| formula | symmetry | observed | method | result |
|---|---|---|---|---|
| monoclinic K3La2USe6 (potassium lanthanum uranium selenide) | C2/m | - | r2SCAN+rVV10 | mean atomic volume 31.4 Å³/atom |
| triclinic AgFe$_2$I$_2$Br$_6$ | P$\bar{1}$, no. 2 | - | r2SCAN+U+rVV10 | valence-band separation E$_{v1}$ − E$_{v2}$ within the VBM spin channel 0.01 eV |
| rhombohedral LaInS$_2$ | R3m, no. 160 | - | r2SCAN+rVV10 shifted to the HSE06 gap | ordinary-ray index of refraction at a wavelength of 589 nm 3.01; refractive index at 589 nm for light polarized along c 3.25 |
| rhombohedral InGaCr$_2$O$_6$ | R3, no. 146 | - | HSE06 | calculated lowest direct bandgap 4.20 eV |
| orthorhombic Nb$_5$As$_3$ | Pnma, no. 62 | - | r2SCAN | avg. Bader vol. (Nb) 15.6 Å³; avg. Bader vol. (As) 19.6 Å³ |
| Ba2GaNbO6 | R-3m | - | r2SCAN | occupation n_4d per Nb atom 2.6; centroid of the occupied Nb 4d PDOS (E$_{VBM}$ = 0) -3.48 eV; occupation n_2p per O atom 5.1; centroid of the occupied O 2p PDOS (E$_{VBM}$ = 0) -1.89 eV |
| triclinic C$_7$H$_{20}$ClO$_2$PSi$_2$ | P$\bar{1}$, no. 2 | - | r2SCAN+rVV10 | V$_{zz}$ at the P nucleus -7.14 ×10²¹ V/m²; P quadrupolar asymmetry parameter η$_Q$ 0.96; V$_{zz}$ at the Cl nucleus 24.6 ×10²¹ V/m²; Cl quadrupolar asymmetry parameter η$_Q$ 0.02; modulus of the chlorine nuclear quadrupole coupling e²Qq/h 48.7 MHz; highest NQR transition frequency for Cl 24.3 MHz |
| rhombohedral Rb$_2$CrTe$_3$O$_{12}$ | R$\bar{3}$m, no. 166 | - | r2SCAN | electron effective mass in the ab plane 3.1 m₀; effective electron mass in the c direction 0.96 m₀ |
| BaPt2Ga | Pmmn | - | r2SCAN | lightness (L*) 79; CIELAB a* (+ red, − green) 2; CIE b* 9; CIE 1976 a,b chroma 9 |
| tetragonal MnFe$_4$Pt$_{15}$ | P4/mmm, no. 123 | - | r2SCAN | calculated electronic band gap 0.00 eV |
| orthorhombic Li$_2$UO$_4$ | Pnma, no. 62 | - | r2SCAN | shear elastic modulus 43.6 GPa; Young's modulus 111 GPa; Poisson ratio (ν) 0.27; density 6.44 g/cm³; bulk modulus 80.4 GPa; universal anisotropy factor A$_U$ 0.59 |
| Na3PuO4 | Cmmm | Na3PuO4 (Fmmm): volume = 13.32 Å³/atom (298 K, diffraction) | r2SCAN | mean atomic volume 13.3 Å³/atom |
| orthorhombic Rh$_3$Zn$_2$Si | Cmmm, no. 65 | - | r2SCAN | avg. Bader vol. (Rh) 15.8 Å³; avg. Bader vol. (Zn) 10.3 Å³; avg. Bader vol. (Si) 9.7 Å³ |
| tetragonal HfZn$_{12}$ | I4/mmm, no. 139 | - | r2SCAN | formation energy -0.11 eV atom⁻¹ |
| BeGeAsP | I212121 | - | HSE06 | calculated electronic band gap 1.39 eV |
| tetragonal VFeNi$_2$ | P4/mmm, no. 123 | - | r2SCAN | optical reflectivity R at 450 nm 63 %; optical reflectivity R at 550 nm 67 %; optical reflectivity R at 633 nm 65 %; optical reflectivity R at 650 nm 66 % |
| cubic Cu$_4$AuIn | F$\bar{4}$3m, no. 216 | - | r2SCAN | compression modulus 134 GPa |
| inverse spinel Mg2SnO4 | Imma | - | r2SCAN | hole effective mass along a 1.1 m₀; c-axis hole effective mass 46 m₀ |
| tetragonal CoNi2AuN (cobalt nickel gold nitride) | P4/mmm | - | r2SCAN | m(Co) 1.75 μ_B; m(Ni) 0.21 μ_B; m(N) 0.10 μ_B |
| monoclinic CaIn$_6$Te$_{10}$ | C2, no. 5 | - | r2SCAN+rVV10 | occupation n_5s per In atom 1.1; centroid of the occupied In 5s PDOS (E$_{VBM}$ = 0) -5.93 eV; occupation n_5p per In atom 1.7; occupation n_5s per Te atom 1.8; centroid of the occupied Te 5s PDOS (E$_{VBM}$ = 0) -10.67 eV; occupation n_5p per Te atom 4.4 |
| rhombohedral CaAgSeBr | R$\bar{3}$m, no. 166 | - | r2SCAN+rVV10 | mean atomic volume 26.3 Å³/atom |
| tetragonal Ta$_4$Sb | I4/m, no. 87 | - | r2SCAN | average net Bader charge per Ta atom 0.23 e; average net Bader charge per Sb atom -0.90 e |
| triclinic C$_{10}$H$_{10}$Br$_2$N$_2$O$_3$ | P$\bar{1}$, no. 2 | - | r2SCAN+rVV10 | shortest H–N bond length 1.03 Å; shortest C–H bond length 1.08 Å; shortest C–O bond length 1.21 Å; shortest C–N bond length 1.35 Å; shortest C–C bond length 1.38 Å; shortest C–Br bond length 1.86 Å |
| monoclinic Bi(HSeO$_3$)(SeO$_3$) | Cc, no. 9 | - | HSE06 | calculated electronic band gap 4.88 eV |